Calculated properties

BEEF-vdW run on MoAs [P63/mmc] finished: volume = 16.5 Å³/atom
PET-OMat-S (machine-learned potential) run on Mg7Se5Te2 [R3m], -1% uniaxial strain along [11-20] finished: volume = 28.9 Å³/atom
HSE06 run on AgAlGeO4 [C2, no. 5] finished: volume = 14.5 Å³/atom
HSE06 run on PbZn4S2Te3 [Cm] finished: volume = 27.7 Å³/atom
r2SCAN run on La4Ni6Au2SiGe7 [I-42m, no. 121] finished: volume = 17.8 Å³/atom
r2SCAN run on Mg2Hg2SSe3 [R3m, no. 160] finished: volume = 27.0 Å³/atom
r2SCAN run on TiPt8 [I4/mmm], -0.5% uniaxial strain along [001] finished: volume = 15.2 Å³/atom [measured: unstrained TiPt8 (I4/mmm): volume = 14.96 Å³/atom (diffraction)]
r²SCAN+D3(BJ) run on C6H4S4 [P-1], at 3 GPa finished: volume = 12.2 Å³/atom [measured: C6H4S4 (P-1) at ambient pressure: volume = 14.46 Å³/atom (100 K, diffraction)]
r²SCAN+rVV10 run on cubic tantalum(IV) carbide, +1.6% uniaxial strain parallel to [110] finished: volume = 11.2 Å³/atom [measured: unstrained TaC (Fm-3m): volume = 11.04 Å³/atom (diffraction)]
Stillinger-Weber (force field) run on Zn2Hg2SSe3 [P3m1], +1.6% biaxial strain in the (0001) plane finished: volume = 25.1 Å³/atom
r2SCAN run on HfSi3C4 [Amm2, no. 38], ordered variant in Pm finished: volume = 11.7 Å³/atom
GFN1-xTB (tight binding) run on Pb3SeTe2 [Cmmm, no. 65], under 8 GPa finished: volume = 23.1 Å³/atom
r2SCAN run on cubic perovskite BaNbO3 [Pm-3m, no. 221] finished: volume = 13.8 Å³/atom [measured: volume = 13.18 Å³/atom (diffraction)]
r2SCAN run on Ag2ZnSiS4 [Pc, no. 7], under 3 GPa finished: volume = 20.0 Å³/atom
PBEsol run on In3AlP2Sb2 [P3m1, no. 156], under biaxial strain of +0.5% in the (10-10) plane finished: volume = 28.6 Å³/atom
SOGGA11 run on AuCuTe [Cmcm, no. 63] finished: volume = 22.2 Å³/atom